PBEsol run on fluorite CeO₂ finished: atomic volume = 13.2 Å^3/atom [observed: volume = 13.20 Å³/atom (diffraction)]
LDA run on monoclinic ordered Si₀.₃₇₅Ge₀.₆₂₅ in Cm, monoclinic, (001) in-plane biaxial strain of +0.5% finished: atomic volume = 21.0 Å^3/atom
PBEsol run on orthorhombic ScTaB₂ in Pmn2₁, orthorhombic, under biaxial strain of +1.5% in the (010) plane, other dimensions fixed finished: mean density of states in a window of roughly ±0.2 eV centred on EF = 0.528 states/eV per atom, total energy per atom referenced to zero strain = 8.335 meV atom⁻¹, avg. in-plane stress (+ = tension) = 7.408 GPa
r2SCAN+D3(BJ) run on SnSeS in P3m1 finished: me* = 0.34 m₀
mBJ run on monoclinic Ga₂Al₄As₃Sb₃ in Cm, monoclinic, (100) in-plane biaxial strain of +1.5% finished: me* = 0.15 m₀
PBEsol run on orthorhombic ordered Ga₀.₁₂₅Al₀.₈₇₅N in Pmm2, orthorhombic, [001] axis strained by +1.5%, remaining dimensions unchanged finished: total energy per atom referenced to zero strain = 2.018 meV atom⁻¹, applied uniaxial stress (σ > 0 for tension) = 4.239 GPa
HSE06 run on rock-salt LiBr in Fm-3m, at 20 GPa finished: calculated band-gap energy = 6.92 eV [observed: LiBr (Fm-3m) at ambient pressure: band gap = 7.6 eV]
PBEsol run on orthorhombic ordered Sn₀.₂Si₀.₃Ge₀.₅ in Imm2, orthorhombic finished: atomic volume = 23.9 Å^3/atom
rev-vdW-DF2 run on rhombohedral GePbCSn in R3m, rhombohedral finished: atomic volume = 24.2 Å^3/atom
optB88-vdW run on rhombohedral In₄Te₃ in R3̄m, rhombohedral finished: mean density of states in a window of roughly ±0.2 eV centred on EF = 0.524 states/eV per atom
PBEsol run on trigonal AuCu₂I₃ in P3m1, trigonal finished: calculated band-gap energy = 0.49 eV
r²SCAN run on orthorhombic ZrO₂ in Pca2₁, orthorhombic finished: atomic volume = 11.4 Å^3/atom [observed: volume = 11.28 Å³/atom (diffraction)]
PBEsol run on monoclinic HfNbSi₂O₈ in P2, monoclinic (remark: doubtful: it includes the strain energy of another functional's geometry) finished: ΔEf = -2.71 eV per atom
PBEsol run on cubic NiS in Fm3̄m, cubic finished: magnetic moment = 0.00 μ_B/atom
HSE06 run on rhombohedral PbCdTe₂ in R3̄m, rhombohedral (remark: doubtful: the gap is so narrow that the bands may be crossed or inverted) finished: calculated direct band gap = 1.351 eV
MACE-MPA-0 (machine-learned potential) run on monoclinic ordered Ge₀.₇₅Sn₀.₂₅ in C2/m, monoclinic, [001], [010] shear strain component = +3% finished: total energy per atom referenced to zero strain = 1.941 meV atom⁻¹, tangential stress = 0.783 GPa
PBEsol run on monoclinic LiCo₂GaO₄ in C2/m, monoclinic, (001) in-plane biaxial strain of +3% (remark: doubtful: the gap is so narrow that the bands may be crossed or inverted) finished: calculated direct band gap = 0.119 eV
PET-OMat-S (machine-learned potential) run on PtIrSi in F-43m (remark: without LO-TO splitting) finished: highest Γ-point phonon frequency = 350 cm-1
PET-MAD-S 1.6 (machine-learned potential) run on rock salt NbC in Fm3̄m, cubic, keeping the NbN lattice finished: bulk modulus = 272 GPa [observed: NbC (Fm-3m): bulk modulus = 281 GPa (powder, synchrotron X-ray diffraction in a diamond anvil cell to 38 GPa)]
PBE run on Zr2VRu3Si3 in Amm2, +2.4% biaxial strain in the (001) plane, other dimensions held finished: magnetic moment = 0.13 μ_B/atom
PBE+D3(BJ) run on trigonal TaSbCl in P3m1, trigonal, at a pressure of 6 GPa finished: mean density of states in a window of roughly ±0.2 eV centred on EF = 0.427 states/eV per atom, mean carrier speed at the Fermi energy = 5.510 10⁵ m/s
PBE run on monoclinic MgGeO₃ in C2/m, monoclinic, -0.75% [100] uniaxial strain finished: atomic volume = 11.3 Å^3/atom [observed: unstrained MgGeO3 (C2/c): volume = 10.88 Å³/atom (293 K, diffraction)]
SevenNet-0 (machine-learned potential) run on GdScTe2 in R-3m finished: wavenumber of the lowest-lying optical phonon at the Brillouin zone centre (negative if imaginary) = 77.37 cm-1
LDA run on rhombohedral ordered AlAs₀.₅Sb₀.₅ in R3m, rhombohedral, [11̄00], [0001] shear strain component = +1.5% finished: calculated direct band gap = 0.424 eV
PET-OMat-S (machine-learned potential) run on tetragonal RhNiCu in I4mm, tetragonal, (001) in-plane biaxial strain of +1% finished: atomic volume = 12.4 Å^3/atom
PBE run on tetragonal ordered AlP₀.₅As₀.₅ in P4̄m2, tetragonal, [001], [110] shear strain component = +1.5% finished: mean NN distance = 2.420 Å, shortest As–X distance (X in the first shell) = 2.458 Å, maximum first-shell As–neighbour separation r_max = 2.469 Å
rev-vdW-DF2 run on VMoSe3Te in P3m1 finished: atomic volume = 21.5 Å^3/atom
PBE run on monoclinic Li₄RuIrO₆ in C2, monoclinic, under biaxial strain of +2.4% in the (010) plane, other dimensions fixed finished: magnetic moment = 0.25 μ_B/atom
PBE run on monoclinic CdCu₅O₆ in Cm, monoclinic finished: magnetic moment = 0.00 μ_B/atom
TPSS run on tetragonal Sr₂RuNbO₆ in I4/m, tetragonal (remark: doubtful: it includes the strain energy of another functional's geometry) finished: ΔEf = -2.49 eV per atom
PBEsol run on orthorhombic ordered Ga₀.₇₅Al₀.₂₅As in Pmm2, orthorhombic, (100) in-plane biaxial strain of -2% finished: maximum first-shell Ga–neighbour separation r_max = 2.443 Å, strain perpendicular to the (100) plane = 1.255 %
PBE run on tetragonal NbP in I4₁md, tetragonal, (001) in-plane biaxial strain of +1% finished: atomic volume = 16.3 Å^3/atom